Computed values

With GGA-PBEsol, we obtain for WTaSi<sub>2</sub>C<sub>4</sub> (space group P3m1, No. 156) a K<sub>0</sub> of 226 GPa.
Calculations on SnPbGe<sub>2</sub> (tin lead germanide) (space group P3m1, No. 156) with PET-OMat-S (machine-learned potential) yield an E<sub>form</sub> of 0.15 eV/atom.
With PET-OMat-S+D3(BJ) (machine-learned potential), we obtain for In2Al2P3As (space group R3m) (-1% uniaxial strain along [0001]) a volume per atom of 23.3 Å³ per atom.
As measured, unstrained Na (bcc, Im-3m) has a resistivity of 4.2 μΩ cm (273 K). With r²SCAN, we obtain for body-centered cubic elemental sodium (biaxially strained by -2.25% in the (111) plane, cell otherwise fixed) a resistivity ρ at 300 K of 2.7 μΩ·cm.
With PBEsol+DMFT, we obtain for TiNbCoSi2 (space group I-4m2) (at 7.5 GPa) a max. long-lived d moment (PM state) of 0.615 μ_B, a max. d-shell μ<sub>inst</sub> of 1.731 μ_B and a quasiparticle mass enhancement of 1.548.
Calculations on intermetallic FeAuNi (space group I4mm, No. 107) with BLYP yield a DOS near E<sub>F</sub> (about ±0.2 eV) of 1.152 states/eV per atom, a Fermi velocity averaged over the Fermi surface of 2.461 10⁵ m/s, a degree of spin polarisation around E<sub>F</sub> of -74.53 % and a largest single-site spin moment (m<sub>max</sub>) of 2.859 μ_B.
With EAM (force field), we obtain for intermetallic PtCu<sub>2</sub>Al (space group P4/mmm, No. 123) (remark: doubtful: it relaxed to a cell whose proportions differ from the given one's by over 8%) a volume per atom of 13.2 Å³ per atom.
Calculations on YPd<sub>5</sub>Ge (yttrium palladium germanide) (space group P4/mmm, No. 123) with PET-OMAD-S (machine-learned potential) yield a C44 of 57.99 GPa, a Poisson's ratio ν<sub>H</sub> in the Hill approximation of 0.326, a longitudinal acoustic velocity (polycrystalline average) of 4.694 km s⁻¹, a transverse elastic wave velocity in the polycrystal of 2.384 km s⁻¹ and a Debye temperature (elastic) of 313.0 K.
Calculations on Li<sub>4</sub>NaNBr<sub>2</sub> (space group R-3m, No. 166) with HSE yield a K<sub>0</sub> of 34 GPa.
With HSE, we obtain for NbRh3Cd2 (space group P4/mmm) a G<sub>VRH</sub> of 65.52 GPa, an aggregate Young's modulus Y (VRH) of 173.8 GPa, a C11 of 251.7 GPa, a C12 of 165.1 GPa, a C13 of 123.4 GPa and a C33 of 200.8 GPa.
Calculations on Ba2CrSbO6 (space group Fm-3m) (+0.75% biaxial strain in the (111) plane) with GGA-PBEsol yield a lowest ω<sub>opt</sub>(Γ) (< 0 if imaginary) of -30.78 1/cm.
With HSE, we obtain for MgTlO6I (space group P312) (remark: without LO-TO splitting) a maximum zone-center phonon frequency (no LO-TO splitting) of 744 1/cm.
In experiments on ZnO (P63mc), the highest zone-centre phonon is 552 cm⁻¹ (the silent B1 mode, at 10 K, by inelastic neutron scattering, on a single crystal). Calculations on wurtzite ZnO (space group P63mc) (+1.2% biaxial strain in the (10-10) plane) with LDA (remark: without LO-TO splitting) yield a maximum zone-center phonon frequency (no LO-TO splitting) of 544 1/cm.
Calculations on TiBiSe<sub>2</sub> (titanium bismuth selenide) (space group P-6m2, No. 187) with HSE (remark: doubtful) yield a DOS near E<sub>F</sub> (about ±0.2 eV) of 0.175 states/eV per atom.
With HISS, we obtain for intermetallic TiWCoCu (space group Pmmm, No. 47) (under uniaxial strain of +2% in the [001] direction, other dimensions fixed) a lowest ω<sub>opt</sub>(Γ) (< 0 if imaginary) of 119.2 1/cm.
Calculations on GaAl7N8 (space group Cmmm) with LDA yield a calculated minimum direct band gap of 3.704 eV.
With PET-OMat-S (machine-learned potential), we obtain for intermetallic RhCu (space group P4mm, No. 99) a G<sub>VRH</sub> of 77.86 GPa, an aggregate Young's modulus Y (VRH) of 204.5 GPa, a C11 of 289.6 GPa, a C12 of 124.6 GPa, a C13 of 152.7 GPa and a C33 of 213.2 GPa.
Experimentally, SO2 (Aea2) has a highest zone-centre phonon of 1322 cm⁻¹ (infrared absorption). Calculations on SO2 (space group P1) with HSE06+D3 (remark: without LO-TO splitting) yield a maximum zone-center phonon frequency (no LO-TO splitting) of 1347 1/cm.
Calculations on Y<sub>2</sub>Sc<sub>2</sub>AlN<sub>5</sub> (yttrium scandium aluminum nitride) (space group R3m, No. 160) (under uniaxial strain of +2% in the [1-100] direction, other dimensions fixed) with GGA-PBEsol yield an energy relative to the unstrained structure of 5.105 meV per atom and an axial stress under uniaxial loading (tensile positive) of 6.779 GPa.
With GGA-PBEsol, we obtain for intermetallic ZrTiZn<sub>10</sub> (space group C2/m, No. 12) a longitudinal acoustic velocity (polycrystalline average) of 4.873 km s⁻¹, a transverse elastic wave velocity in the polycrystal of 2.688 km s⁻¹ and a Debye temperature (elastic) of 363.4 K.
With PET-OMat-S (machine-learned potential), we obtain for Ti3Zn2Si (space group P4/mmm) a C44 of 83.95 GPa, a Poisson's ratio ν<sub>H</sub> in the Hill approximation of 0.325, a longitudinal acoustic velocity (polycrystalline average) of 5.608 km s⁻¹, a transverse elastic wave velocity in the polycrystal of 2.858 km s⁻¹ and a Debye temperature (elastic) of 385.5 K.
With SevenNet-l3i5 (machine-learned potential), we obtain for BaZn4Ge2Si (space group P4/mmm) a lowest ω<sub>opt</sub>(Γ) (< 0 if imaginary) of 39.73 1/cm.
With HSEsol, we obtain for intermetallic Ti<sub>4</sub>NbCo (space group P4/mmm, No. 123) a lowest ω<sub>opt</sub>(Γ) (< 0 if imaginary) of 103.0 1/cm.
Calculations on Lu3InS (space group Pm-3m) with MS-PBEl yield an E<sub>form</sub> of -0.76 eV/atom.